DFT results

With WC, we obtain for cupric oxide [P4/nmm] (remark: doubtful: it includes the strain energy of another functional's geometry) a ΔEf of -0.40 eV/atom. As measured, CuO (C2/c) has a formation enthalpy of -156 kJ/mol (298 K, NIST-JANAF thermochemical tables).

Calculations on anhydrite (calcium sulfate) (+0.5% equibiaxial strain in (100)) with PBEsol yield a softest optical mode frequency at q = 0 (negative if unstable) of 60.65 cm-1, a direction-averaged optical dielectric constant of 2.734 and a static refractive index n(0) averaged over directions of 1.653. Experiment gives unstrained CaSO4 (Cmcm) a refractive index of 1.57 (anhydrous). Experiment gives unstrained CaSO4 (anhydrite, Cmcm) an electronic permittivity of 2.5 (polycrystal, optical frequencies).

Calculations on 1T-SnSe2 [P-3m1] with PET-OMat-S+D3(BJ) (machine-learned potential) yield a volume per atom of 25.7 A^3/atom. Experiment gives SnSe2 (P-3m1) a volume of 25.74 Å³/atom (diffraction).

With PBE+D3(BJ), we obtain for 2H delafossite copper indium oxide a softest optical mode frequency at q = 0 (negative if unstable) of 33.05 cm-1.

Calculations on In4GaPAs4 [R3m] (-2.4% strain applied along the [0001] axis) with optB88-vdW (remark: doubtful: the gap is so narrow that the bands may be crossed or inverted) yield a calculated smallest valence-to-conduction band gap at the same k-point of 0.120 eV.

With PET-OMAD-S (machine-learned potential), we obtain for ScTaInC [P63mc] a volume per atom of 16.2 A^3/atom.

Calculations on mercurous sulfate [P2/c] (-3% equibiaxial strain in (001)) with r2SCAN+D3(BJ) yield a lattice constant a of 6.147 Å, a length of lattice vector b of 4.262 Å, a lattice constant c of 8.718 Å, a density of 7.249 g/cm³, a ⟨dNN⟩ of 1.679 Å and a d_min(O–first shell) of 1.455 Å. Measurements on Hg2SO4 (P2/c) find a = 6.28, b = 4.427, c = 8.367 Å (X-ray diffraction, on the paper's own axes).

With PBEsol, we obtain for MgZn2O3 [P-3m1] (+1.5% equibiaxial strain in (0001)) a softest optical mode frequency at q = 0 (negative if unstable) of 113.4 cm-1 and a direction-averaged optical dielectric constant of 4.540.

Calculations on ScAgCoF6 [P321] with PBE+U yield a magnetic moment per atom of 0.33 μ_B/atom.

Calculations on SiGe [Pmma] (+1% biaxial strain in (001), no Poisson relaxation) with Tersoff (force field) yield an energy difference ΔE with respect to the unstrained lattice of 2.605 meV per atom and an average in-plane stress (tensile positive) of 1.921 GPa.

With PBE, we obtain for In3Ga2AlN6 [P3m1] a ΔEf of -0.37 eV/atom.

Calculations on 33R-SiC [R3m] (-0.8% uniaxial strain along [0001]) with r2SCAN yield an average electron effective mass of 0.47 m_e. When unstrained SiC (α, wurtzite, P63mc) is measured, the electron mass is 0.6 m_e.